Simulation summary

In the lab, Cu2SiTe3 (cubic or tetragonal) shows a density of 5.47 g/cm³ (300 K). We ran r²SCAN on Cu2SiTe3 (No. 8) and found that its unit-cell parameter a is 7.263 angstrom, its b-axis lattice constant is 12.50 angstrom, its c lattice constant is 4.230 angstrom, its theoretical density is 5.720 g/cc, its average distance from each atom to its closest neighbor is 2.537 angstrom and its mean Si–neighbor distance (4 nearest neighbors) is 2.584 angstrom.
When WMo2 (No. 2) (biaxially strained by -1.5% in the (010) plane) is calculated with r²SCAN, the unit-cell parameter a is 2.699 angstrom, the b-axis lattice constant is 5.291 angstrom, the c lattice constant is 6.767 angstrom, the theoretical density is 13.44 g/cc, the average distance from each atom to its closest neighbor is 2.697 angstrom and the d_min(Mo–first shell) is 2.696 angstrom.
We ran rVV10 on Hf3S3Se2Te (No. 156) and found that its unit-cell parameter a is 3.760 angstrom, its c lattice constant is 18.44 angstrom, its theoretical density is 6.747 g/cc and its average distance from each atom to its closest neighbor is 2.653 angstrom.
We ran r²SCAN on InGa2BSb3P (No. 8) (biaxially strained by +2% in the (010) plane) and found that its unit-cell parameter a is 14.16 angstrom, its b-axis lattice constant is 4.049 angstrom, its c lattice constant is 7.338 angstrom, its theoretical density is 5.294 g/cc, its average distance from each atom to its closest neighbor is 2.383 angstrom and its d_min(In–first shell) is 2.570 angstrom.
When In3Al2P2Sb3 (No. 160) is calculated with r²SCAN, the unit-cell parameter a is 4.331 angstrom, the c lattice constant is 53.47 angstrom, the theoretical density is 4.735 g/cc and the average distance from each atom to its closest neighbor is 2.619 angstrom.
When InCu (No. 63) is calculated with r²SCAN (remark: doubtful: two programs disagree under PBEsol), the unit-cell parameter a is 3.436 angstrom and the b-axis lattice constant is 9.763 angstrom.
Measurements on unstrained Ti6O (P-31m) find a = 5.13, c = 4.74 Å (diffraction). We ran r²SCAN on Ti6O (No. 162) ([11-20] axis strained uniaxially by -2%) and found that its unit-cell parameter a is 5.115 angstrom, its c lattice constant is 4.741 angstrom, its theoretical density is 4.758 g/cc, its average distance from each atom to its closest neighbor is 2.082 angstrom, its d_min(Ti–first shell) is 2.066 angstrom and its distance from Ti to its farthest first-shell neighbor is 2.094 angstrom.
We ran r2SCAN+rVV10 on W2SnS5Te (No. 8) and found that its unit-cell parameter a is 17.28 angstrom, its b-axis lattice constant is 3.341 angstrom, its c lattice constant is 7.171 angstrom, its theoretical density is 6.571 g/cc, its average distance from each atom to its closest neighbor is 2.470 angstrom and its β (conventional cell) is 109.0 °.